Calculations on Sr2Ca2AsBiO (I4mm) (under biaxial strain of +3% in the (110) plane, other dimensions fixed) with HSE yield a theoretical smallest direct gap of 1.691 eV and a median energy of the optical transitions of 4.269 eV.

With DD-RSH-CAM, we obtain for SeO3 (P-421c) a theoretical smallest direct gap of 6.730 eV.

With GGA-PBEsol, we obtain for rock-salt KBr (Fm-3m) (+3% uniaxial strain along [111], other dimensions held) a theoretical smallest direct gap of 4.229 eV. In the lab, unstrained KBr (Fm-3m) shows a band gap of 7.5 eV.

With r2SCAN0, we obtain for ordered Mg0.5Cd0.5Se (Cm) a theoretical smallest direct gap of 3.424 eV.

With HSE, we obtain for Ba2SnO2S2 (P21/m) a theoretical smallest direct gap of 3.523 eV.

With HSE, we obtain for ordered Mg0.25Cd0.25Zn0.5S (I-42m) ((001) plane strained biaxially by +2.25%) a theoretical smallest direct gap of 3.060 eV, a hole mass (harmonic mean over directions) of 0.570 m_e, an energy relative to the unstrained cell of 4.488 meV/atom and a mean in-plane stress, positive in tension of 1.496 GPa.

Calculations on ordered CdSn0.5Si0.5AsSb (P1) with OFR2 (remark: doubtful: the gap is so narrow that the bands may be crossed or inverted) yield a theoretical smallest direct gap of 0.051 eV.

Calculations on HgTe (P3221) (-3.6% uniaxial strain along [0001], other dimensions held) with HSE yield a theoretical smallest direct gap of 1.163 eV, a median energy of the optical transitions of 3.547 eV, an energy relative to the unstrained cell of 4.328 meV/atom and a uniaxial stress, positive in tension of -1.205 GPa. Experimentally, unstrained HgTe (F-43m) has a band gap of 0 eV (a semimetal, at an unstated temperature).

Calculations on Pb2CdBr6 (P-31m) (uniaxially strained by -1.5% along [11-20], zero transverse strain) with DSH yield a theoretical smallest direct gap of 4.366 eV.

With DFT-LDA, we obtain for rock-salt MgS a theoretical smallest direct gap of 3.522 eV.

With HSE, we obtain for zircon LuVO4 (uniaxially strained by +1% along [110], zero transverse strain) a theoretical smallest direct gap of 4.441 eV. In experiments on unstrained LuVO4 (I41/amd), the band gap is 3.8 eV (single crystal).

Calculations on Ga2Al3B3N8 (P-6m2) with HSE06+D3(BJ) yield a theoretical smallest direct gap of 2.826 eV and a median energy of the optical transitions of 8.870 eV.